First-principles data

| formula | symmetry | system | measured | method | remark | result |
|---|---|---|---|---|---|---|
| Ge3LaO13SrY3 | P63, hexagonal | - | - | HSE06 | - | computed band gap 5.44 eV |
| La2O7Pb4 | P-1, triclinic | - | - | r2SCAN with independent particles and HSE06's gap, at 589 nm | - | birefringence at 589 nm, if that lies below the direct gap 0.103; refractive index at 589 nm, if that lies below the direct gap 2.24 |
| (11-1) BaBiKO7U surface | P21/m, monoclinic | - | - | r²SCAN | may be polar | surface energy 0.72 J/m2 |
| (001) FeNi surface | I41/amd, tetragonal | - | - | r²SCAN | - | work function 4.61 eV |
| six-layer hexagonal barium ruthenate | - | - | - | r²SCAN | - | shear modulus 62 GPa; Young's modulus 163 GPa |
| marcasite-type osmium diantimonide | - | - | - | r2SCAN+rVV10 | - | bulk modulus 145 GPa |
| AsCaIr4Sb9Sn2 | P1, triclinic | - | - | r2SCAN+rVV10 | - | formation energy -0.46 eV/atom |
| ordered In0.25Ga0.75N | P63mc, hexagonal | temperature: 300 | In0.25Ga0.75N (alloy, P63mc): thermal conductivity 2.8 W/(m K) (film, 608 nm, 295 K, time-domain thermoreflectance) | Boltzmann equation in PET-MAD, on a structure that the potential relaxed and DFT didn't | - | mean lattice thermal conductivity at 300 K by the Boltzmann equation in a learned potential 78.91 W/(m K); lattice thermal conductivity in its best direction at 300 K by the Boltzmann equation in a learned potential 86.65 W/(m K); lattice thermal conductivity in its worst direction at 300 K by the Boltzmann equation in a learned potential 75.05 W/(m K); ratio of the best direction's lattice thermal conductivity to the worst's at 300 K by the Boltzmann equation in a learned potential 1.15; mean lattice thermal conductivity with one isotope of each element at 300 K by the Boltzmann equation in a learned potential 86.83 W/(m K); mean width of the phonons, as a share of their frequency, at 300 K by the Boltzmann equation in a learned potential 0.30 % |
| Bi3NaS5 | P-1, triclinic | - | - | DD-RSH-CAM with spin-orbit coupling | - | computed excess of the least direct gap over the band gap by DD-RSH-CAM 0.06 eV |
| RuRh2Si4 | I41/a | - | - | r²SCAN | - | magnetic moment 0.00 μB/atom |
| ordered Hf0.875Ti0.125O2 | F-43m, cubic | - | - | PBEsol | - | magnetic moment 0.00 μB/atom |
| ordered ScGa0.5Al2.5 | I4/mmm, tetragonal | - | - | r²SCAN | - | shear modulus 77 GPa; Young's modulus 181 GPa |
| Ag3GaIn8 | P422, tetragonal | - | - | r²SCAN | - | formation energy -0.02 eV/atom |
| (10-10) NaPPb surface | P63mc, hexagonal | - | - | r2SCAN+rVV10 | - | surface energy 0.66 J/m2 |
| NiPdS3 | P-1 | - | - | r2SCAN+rVV10 | - | volume 19.4 Å³/atom |
| As12P4Si9Te4Zn10 | I-4, tetragonal | - | - | r2SCANh | - | computed band gap 1.93 eV |
| GeTe2Se2S6O18F6 | P-1 | - | - | r2SCAN+D4 | - | formation energy -1.37 eV/atom |
| KMgHF2 | Pmma | - | - | r2SCAN+rVV10 | - | shear modulus 46 GPa; Young's modulus 110 GPa |
| Ag2PbTe2 | P-3m1 | gap: HSE06, wavelength: 365, period: 100, width: 30, height: 150 | - | r2SCAN with the gap of HSE06, with independent particles | - | film's refractive index n at 365 nm 2.88; film's extinction coefficient k at 365 nm 3.37 |
| Be2GeO4 | I-4, tetragonal | - | - | r²SCAN | - | formation energy -2.41 eV/atom |
| Zr3Ti5Re | P1 | - | - | r²SCAN | - | density 6.82 g/cm³; energy above competing phases 52 meV/atom; cohesive energy 5.41 eV/atom; states at Fermi level 1.16 per eV per atom |
| Ag2SiTe4Zn | I-4, tetragonal | temperature: 300 | - | r²SCAN | - | lattice thermal conductivity along c at 300 K by the Boltzmann equation in r2SCAN 1.20 W/(m K) |
| Ni2RhY6 | Immm, orthorhombic | - | - | r2SCAN, with independent particles | - | film's extinction coefficient k at 193 nm 1.71; film's refractive index n at 193 nm 1.02 |
| Tl2SnCl6 (thallium hexachlorostannate) | Fm-3m, cubic | (331) slab | - | r²SCAN | - | surface energy 0.09 J/m2 |
| CuS8Sc6 | Fm-3m, cubic | - | - | r2SCAN+rVV10 | - | formation energy -1.98 eV/atom |
| Hf2LaO12Sr2TlZr2 | P1, triclinic | - | - | r²SCAN | - | magnetic moment 0.00 μB/atom |
| ordered Mg0.5Zn0.5O | P3m1, trigonal | - | - | r²SCAN | - | formation energy -2.25 eV/atom |
| Cl2Cs2GeI2 | Cmcm, orthorhombic | - | - | r2SCAN+rVV10 | - | volume 39.4 Å³/atom |
| (2-1-13) Cu3In6SiTe13Tl surface | R3, rhombohedral | - | - | r2SCAN+rVV10 | may be polar | surface energy 0.48 J/m2 |
| GaNiTa | F-43m, cubic | - | - | r2SCAN, Reuss's bound at 300 K | - | Reuss bulk modulus at 300 K by r2SCAN 177.9 GPa |
| NO2F (nitryl fluoride) | Fmm2, orthorhombic | - | - | BSE on r2SCAN | - | linear dichroism of the F K edge 11.25 Mb; depth of the F K edge's first peak under the conduction band by the Bethe-Salpeter equation 6.4 eV |
| Cd2F7Ga | Pnma, orthorhombic | - | - | G0W0@r2SCAN, before the exciton | - | computed band gap by G0W0, before the exciton 7.42 eV |